Simulation summary

1. IrRhCu6 [P-6m2, No. 187], at 8 GPa: PBEsol average volume per atom 11.7 Å3/atom
2. Ga5AlP6 [Cm]: PET-OMAD-S+D3(BJ) (machine-learned potential) average volume per atom 19.6 Å3/atom
3. cubic strontium tin oxide, +2% [001] uniaxial strain: PET-MAD-S 1.6+D3(BJ) (machine-learned potential) average volume per atom 13.4 Å3/atom [observed: unstrained SrSnO3 (Pnma): volume 13.13 Å³/atom (diffraction)]
4. ordered InP0.25Sb0.75 [P3m1, No. 156]: PBEsol average volume per atom 32.2 Å3/atom
5. Hf3Si3N8 [R-3m, No. 166]: PET-OMat-S (machine-learned potential) average volume per atom 11.0 Å3/atom
6. Li2Co3F8 [R-3m, No. 166]: rev-vdW-DF2 average volume per atom 11.5 Å3/atom
7. Li2AuGa [F-43m, No. 216]: SCAN average volume per atom 14.2 Å3/atom [observed: volume 14.81 Å³/atom (diffraction)]
8. wurtzite aluminium antimonide [P6_3mc, No. 186], biaxial ε_∥ = -1%, (11-20) plane: r2SCAN+D4 average volume per atom 28.8 Å3/atom [observed: unstrained AlSb (F-43m): volume 28.86 Å³/atom (diffraction)]
9. Zn3SSe2 [P3m1, No. 156]: LDA average volume per atom 20.8 Å3/atom
10. NbTiN2 [P4/mmm]: rev-vdW-DF2 average volume per atom 10.2 Å3/atom
11. WTaO4 [I-4m2, No. 119], at 12 GPa, initial structure F222: PBEsol average volume per atom 10.6 Å3/atom
12. Mn3Fe2RuAs3 [Amm2, No. 38]: PET-OMat-S (machine-learned potential) average volume per atom 13.6 Å3/atom
13. Ti2MoN3 [P-3m1, No. 164], at 4.5 GPa: PBEsol average volume per atom 9.3 Å3/atom
14. Zr3NbTi4Si8 [Pmm2, No. 25], biaxial ε_∥ = +0.8%, (001) plane: MACE-MPA-0 (machine-learned potential) average volume per atom 16.2 Å3/atom
15. WMo3S3Te5 [Pm], at 2 GPa: vdW-DF average volume per atom 24.3 Å3/atom
16. AuSbS2 [P3m1, No. 156]: MS2 average volume per atom 25.9 Å3/atom
17. KNiO2 [I-42d, No. 122]: PBE average volume per atom 15.4 Å3/atom
18. Ni4Cd3Si3 [Pm, No. 6], biaxial ε_∥ = +1.6%, (100) plane: SevenNet-l3i5 (machine-learned potential) average volume per atom 15.3 Å3/atom
19. W2Nb2Se7Te [Pm, No. 6]: r2SCAN+D3(BJ) average volume per atom 21.9 Å3/atom
20. Li2Ga5 [P4/mbm, No. 127]: r2SCAN average volume per atom 16.3 Å3/atom
21. TaVO5 [Pmn21], -0.8% biaxial strain in the (010) plane: PET-OMAD-S+D3(BJ) (machine-learned potential) average volume per atom 12.6 Å3/atom [observed: unstrained TaVO5 (Pnma): volume 16.19 Å³/atom (diffraction)]
22. CdHgSeTe [P3m1, No. 156]: PBEsol average volume per atom 31.5 Å3/atom
23. boron nitride [P6_3/mmc, No. 194]: AM05 average volume per atom 5.3 Å3/atom [observed: BN (F-43m): volume 5.91 Å³/atom (diffraction)]
24. MgZn3Se2Te2 [P3m1]: AM05 average volume per atom 27.2 Å3/atom